DFT results

SOGGA11-X predicts that wurtzstannite SnZnCu₂Se₄ has a theoretical smallest direct gap of 2.526 eV. Experiment gives SnZnCu2Se4 (tetragonal, I-4) a band gap of 1.0 eV.
MACE-MPA-0+D3(BJ) (machine-learned potential) gives monoclinic Sc₂STe₂ (space group Cm, no. 8) a lowest optical phonon at the zone centre (negative if imaginary) of 44.49 cm⁻¹.
HSE06 gives tetragonal CdZnSr₄Si₄O₂S₁₂ (space group P-4, no. 81) a volume of 23.1 Å³ per atom.
PBEsol gives TiFe2Ge (space group Fm-3m) (on the lattice of HfFe2Ge) (remark: doubtful: differences from other cells or methods may come from unequal k-meshes, smearings or other settings) a shear modulus (Hill average) of 98.57 GPa, a Young's modulus (Hill average) of 241.5 GPa, an elastic constant C11 of 286.8 GPa, an elastic constant C12 of 76.22 GPa and an elastic constant C44 of 94.34 GPa.
PET-OMAD-S (machine-learned potential) gives monoclinic GaCa₂Te₄ (space group P2₁/m, no. 11) a formation energy of -0.95 eV per atom.
HSE06 predicts that tetragonal ZnMnZr₂ (space group P4/mmm, no. 123) has a theoretical band gap of 0.00 eV.
PBEsol predicts that tetragonal Sc₅P₄S (space group I4/mmm, no. 139) has a bulk modulus of 105 GPa.
r²SCAN gives orthorhombic MnTiWReTa₄ (space group Pmm2, no. 25) a volume of 16.1 Å³ per atom.
PBEsol gives hexagonal TaB₂ a reflectance at 589 nm of 68.87 %, a refractive index at 589 nm of 2.131, an extinction coefficient at 589 nm of 4.192, a refractive index at 193 nm of 2.219 and an extinction coefficient at 193 nm of 2.030.
PBEsol+D3(BJ) gives monoclinic C₇H₇NO₂S₄ (space group P2₁/c, no. 14) (at 2 GPa) a theoretical band gap of 1.16 eV.
PBEsol predicts that tetragonal Sr₂OPo (space group P4/nmm, no. 129) (remark: without LO-TO splitting) has a highest zone-center phonon frequency of 384 cm⁻¹.
MACE-MPA-0 (machine-learned potential) gives tetragonal PtCr₂WN (space group P4/mmm, no. 123) a bulk modulus of 250 GPa.
LDA predicts that rhombohedral DyOF (space group R-3m, no. 166) has a net magnetic moment of 1.67 μB per atom.
PBEsol predicts that Sc3SiSe2 (space group C2/m) (Immm order) has a density of states within about 0.4 eV of the Fermi level of 0.350 states/eV per atom and an energy relative to the C2/c order of 2.398 meV/atom.
LDA gives half-Heusler ZrPdPb (space group F-43m) a hole mass (harmonic mean over directions) of 0.501 m_e.
LDA predicts that hexagonal AlB₂ (space group P6/mmm, no. 191) has a lowest optical phonon at the zone centre (negative if imaginary) of 311.1 cm⁻¹.
LDA gives Al2BAs3 (space group Imm2) a volume of 19.1 Å³ per atom.
PBE0 predicts that monoclinic C₂H₆Se₆ (space group P2₁/c, no. 14) (-1% uniaxial strain along [010]) has a theoretical smallest direct gap of 2.092 eV.
r2SCAN+D3(BJ) predicts that tetragonal S (space group P4₂/mnm, no. 136) (at 4 GPa) has a volume of 19.9 Å³ per atom. In experiments on S (Fddd) at ambient pressure, the volume is 25.78 Å³/atom (diffraction).
r²SCAN gives rhombohedral Co₂Fe₂Si (space group R-3m, no. 166) (on the lattice of Fe2Co2Al) a net magnetic moment of 1.71 μB per atom.
RPA@r2SCAN predicts that cubic AlAgNiTa (space group F-43m, no. 216) has a formation energy of 0.05 eV per atom.
LDA (VWN) gives trigonal Pt₂VS₂Se₄ (space group P-3m1, no. 164) (spins ferromagnetic) a density of states within about 0.4 eV of the Fermi level of 0.448 states/eV per atom, a spin polarisation near the Fermi level of 61.59 % and a largest spin moment on one atom of 1.335 μB.
r²SCAN gives tetragonal Ge₂Sn₂STe₃ (space group P4mm, no. 99) a theoretical smallest direct gap of 0.448 eV.
RPA@PBEsol predicts that tetragonal GaNiPt₂ (space group P4/mmm, no. 123) (remark: doubtful: it includes the strain energy of another functional's geometry) has a formation energy of -0.49 eV per atom.
evGW@r2SCAN gives orthorhombic ZrSeTe (space group I2₁2₁2₁, no. 24) an onset of strong absorption (10 per μm) of 3.000 eV, a reflectance at 589 nm of 20.68 %, a refractive index at 589 nm of 2.668, an extinction coefficient at 589 nm of 0.000, a refractive index at 193 nm of 1.479 and an extinction coefficient at 193 nm of 1.718.
RPA@r2SCAN predicts that TaCu5 (space group P-62m) has an energy relative to the P4/mmm structure of 41.19 meV/atom.
GW (G0W0@r2SCAN) gives orthorhombic C₄H₅NO₃ (space group P2₁2₁2₁, no. 19) (at 3 GPa) a theoretical smallest direct gap of 7.152 eV.
HSE12s predicts that monoclinic PbZn₂SrTe₄ (space group P2/m, no. 10) (remark: doubtful: so small a gap may close between the k-points) has a theoretical band gap of 0.04 eV.
MACE-MPA-0+D3(BJ) (machine-learned potential) predicts that triclinic As₂S₃ (space group P-1, no. 2) (+1% biaxial strain in the (001) plane) has an energy relative to the unstrained cell of 0.724 meV/atom and a mean in-plane stress, positive in tension of 0.488 GPa.
r²SCAN predicts that tetragonal GaAg₈ (space group I4/mmm, no. 139) has a volume of 17.2 Å³ per atom.
vdW-DF-C09 predicts that monoclinic In₂Mn₇O₆ (space group C2/m, no. 12) has a net magnetic moment of 1.88 μB per atom.
r²SCAN predicts that LaPtGa3 (space group I4mm) has a density of 9.005 g/cm³, a mean distance to the nearest neighbour of 2.636 Å, a lattice constant a of 4.365 Å, a lattice constant c of 10.51 Å and a mean distance from the Pt site to its 5 nearest neighbours of 2.497 Å.